Simulation summary

[SevenNet-l3i5 (machine-learned potential)] In5AlP4Bi2 (P3m1, no. 156): elastic stiffness c44 = 10.68 GPa, Voigt-Reuss-Hill Poisson ratio ν_VRH = 0.354, polycrystalline longitudinal sound velocity = 3.459 km/s, transverse acoustic velocity vT in polycrystalline form = 1.642 km/s, Debye temperature (elastic) = 178.2 K
[MACE-MPA-0 (machine-learned potential)] FeNiZn4Cd2 (P4/mmm, no. 123): elastic stiffness c44 = 48.31 GPa, Voigt-Reuss-Hill Poisson ratio ν_VRH = 0.331, polycrystalline longitudinal sound velocity = 4.209 km/s, transverse acoustic velocity vT in polycrystalline form = 2.115 km/s, Debye temperature (elastic) = 285.9 K
[SevenNet-l3i5 (machine-learned potential)] WHf3S4Se4 (R3m, no. 160): elastic stiffness c44 = 14.40 GPa, Voigt-Reuss-Hill Poisson ratio ν_VRH = 0.311, polycrystalline longitudinal sound velocity = 2.991 km/s, transverse acoustic velocity vT in polycrystalline form = 1.567 km/s, Debye temperature (elastic) = 181.9 K
[PET-OMat-S (machine-learned potential)] NiCo3 (P4/nmm, no. 129): elastic stiffness c44 = 140.4 GPa, Voigt-Reuss-Hill Poisson ratio ν_VRH = 0.261, polycrystalline longitudinal sound velocity = 5.788 km/s, transverse acoustic velocity vT in polycrystalline form = 3.291 km/s, Debye temperature (elastic) = 492.3 K
[PET-MAD-S 1.6 (machine-learned potential)] BaSrIn2Al2Te8 (P422, no. 89): elastic stiffness c44 = 13.41 GPa, Voigt-Reuss-Hill Poisson ratio ν_VRH = 0.259, polycrystalline longitudinal sound velocity = 2.905 km/s, transverse acoustic velocity vT in polycrystalline form = 1.658 km/s, Debye temperature (elastic) = 165.1 K
[MACE-MPA-0 (machine-learned potential)] Co2AuSn (P4/mmm, no. 123): elastic stiffness c44 = 83.77 GPa, Voigt-Reuss-Hill Poisson ratio ν_VRH = 0.346, polycrystalline longitudinal sound velocity = 3.959 km/s, transverse acoustic velocity vT in polycrystalline form = 1.922 km/s, Debye temperature (elastic) = 262.4 K
[r2SCAN+D3(BJ)] MgCuO2 (I4mm, no. 107), on the lattice of MgSnO2: elastic stiffness c44 = -5.55 GPa
[DFT-LDA] NbC (Fm-3m), on the lattice of HfC: elastic stiffness c44 = 155.7 GPa, Voigt-Reuss-Hill Poisson ratio ν_VRH = 0.200, polycrystalline longitudinal sound velocity = 7.947 km/s, transverse acoustic velocity vT in polycrystalline form = 4.869 km/s, Debye temperature (elastic) = 699.1 K; vs experiment: unstrained NbC (Fm-3m): Poisson's ratio = 0.229, Debye temperature = 790 K (calorimetric, T³ term of the low-temperature heat capacity); unstrained NbC (rock salt, Fm-3m): C44 = 150 GPa (single crystal)
[PET-OMat-S (machine-learned potential)] La3Ag3Si2Ge (P-62m, no. 189), on the lattice of Gd3Ag3Si2Ge: elastic stiffness c44 = 68.84 GPa, Voigt-Reuss-Hill Poisson ratio ν_VRH = 0.325, polycrystalline longitudinal sound velocity = 4.537 km/s, transverse acoustic velocity vT in polycrystalline form = 2.311 km/s, Debye temperature (elastic) = 279.1 K
[PET-MAD-S 1.6 (machine-learned potential)] Cs2MgSnS4 (I-42m, no. 121): elastic stiffness c44 = 10.87 GPa, Voigt-Reuss-Hill Poisson ratio ν_VRH = 0.256, polycrystalline longitudinal sound velocity = 3.437 km/s, transverse acoustic velocity vT in polycrystalline form = 1.969 km/s, Debye temperature (elastic) = 209.4 K
[optPBE-vdW] Hg2MgSTe2 (I-4m2, no. 119): elastic stiffness c44 = 13.06 GPa, Voigt-Reuss-Hill Poisson ratio ν_VRH = 0.369, polycrystalline longitudinal sound velocity = 2.940 km/s, transverse acoustic velocity vT in polycrystalline form = 1.339 km/s, Debye temperature (elastic) = 140.2 K
[PET-OMat-S (machine-learned potential)] Rh4NiAg5 (P3m1, no. 156): elastic stiffness c44 = 32.17 GPa, Voigt-Reuss-Hill Poisson ratio ν_VRH = 0.341, polycrystalline longitudinal sound velocity = 4.369 km/s, transverse acoustic velocity vT in polycrystalline form = 2.147 km/s, Debye temperature (elastic) = 287.6 K
[PET-OMat-S (machine-learned potential)] Fe4Ir2GaGe (P-4m2): elastic stiffness c44 = 94.66 GPa, Voigt-Reuss-Hill Poisson ratio ν_VRH = 0.349, polycrystalline longitudinal sound velocity = 4.581 km/s, transverse acoustic velocity vT in polycrystalline form = 2.204 km/s, Debye temperature (elastic) = 313.0 K
[DFT-LDA] GaNi2Al (Fm-3m, no. 225): elastic stiffness c44 = 120.3 GPa, Voigt-Reuss-Hill Poisson ratio ν_VRH = 0.340
[PET-OMAD-S (machine-learned potential)] Ta6PdSn (P3, no. 143): elastic stiffness c44 = 96.07 GPa, Voigt-Reuss-Hill Poisson ratio ν_VRH = 0.332, polycrystalline longitudinal sound velocity = 4.284 km/s, transverse acoustic velocity vT in polycrystalline form = 2.147 km/s, Debye temperature (elastic) = 276.0 K
[MACE-MPA-0 (machine-learned potential)] Ti2MnPt2CuAl2 (P-4m2): elastic stiffness c44 = 100.1 GPa, Voigt-Reuss-Hill Poisson ratio ν_VRH = 0.348, polycrystalline longitudinal sound velocity = 4.805 km/s, transverse acoustic velocity vT in polycrystalline form = 2.321 km/s, Debye temperature (elastic) = 320.8 K
[MACE-MPA-0 (machine-learned potential)] Ca2Ni3CuSnSi (P3m1): elastic stiffness c44 = 21.37 GPa, Voigt-Reuss-Hill Poisson ratio ν_VRH = 0.277, polycrystalline longitudinal sound velocity = 4.608 km/s, transverse acoustic velocity vT in polycrystalline form = 2.560 km/s, Debye temperature (elastic) = 318.2 K
[MACE-MPA-0 (machine-learned potential)] Cd3SnSeTe3 (R3m, no. 160): elastic stiffness c44 = 17.48 GPa, Voigt-Reuss-Hill Poisson ratio ν_VRH = 0.328, polycrystalline longitudinal sound velocity = 3.151 km/s, transverse acoustic velocity vT in polycrystalline form = 1.594 km/s, Debye temperature (elastic) = 174.0 K
[MACE-MPA-0 (machine-learned potential)] CrFe2Cu (I4/mmm, no. 139): elastic stiffness c44 = 117.3 GPa, Voigt-Reuss-Hill Poisson ratio ν_VRH = 0.243, polycrystalline longitudinal sound velocity = 5.363 km/s, transverse acoustic velocity vT in polycrystalline form = 3.124 km/s, Debye temperature (elastic) = 452.4 K
[MACE-MPA-0 (machine-learned potential)] YMnPtP2 (I-4m2, no. 119): elastic stiffness c44 = 48.73 GPa, Voigt-Reuss-Hill Poisson ratio ν_VRH = 0.306, polycrystalline longitudinal sound velocity = 4.899 km/s, transverse acoustic velocity vT in polycrystalline form = 2.592 km/s, Debye temperature (elastic) = 346.4 K
[SevenNet-l3i5 (machine-learned potential)] YGeTaO6 (P-31c, no. 163): elastic stiffness c44 = 69.52 GPa, Voigt-Reuss-Hill Poisson ratio ν_VRH = 0.306, polycrystalline longitudinal sound velocity = 6.147 km/s, transverse acoustic velocity vT in polycrystalline form = 3.249 km/s, Debye temperature (elastic) = 465.6 K
[MACE-MPA-0+D3(BJ) (machine-learned potential)] Mg2LiAlSe4 (I-42m, no. 121): elastic stiffness c44 = 27.60 GPa, Voigt-Reuss-Hill Poisson ratio ν_VRH = 0.325, polycrystalline longitudinal sound velocity = 4.576 km/s, transverse acoustic velocity vT in polycrystalline form = 2.333 km/s, Debye temperature (elastic) = 268.7 K
[EAM (force field)] Ti5Mo4Ni (P4/mmm, no. 123): elastic stiffness c44 = 94.08 GPa, Voigt-Reuss-Hill Poisson ratio ν_VRH = 0.298, polycrystalline longitudinal sound velocity = 6.082 km/s, transverse acoustic velocity vT in polycrystalline form = 3.261 km/s, Debye temperature (elastic) = 429.9 K
[PET-OMat-S (machine-learned potential)] HfRhCuZn (I-4m2): elastic stiffness c44 = 65.82 GPa, Voigt-Reuss-Hill Poisson ratio ν_VRH = 0.414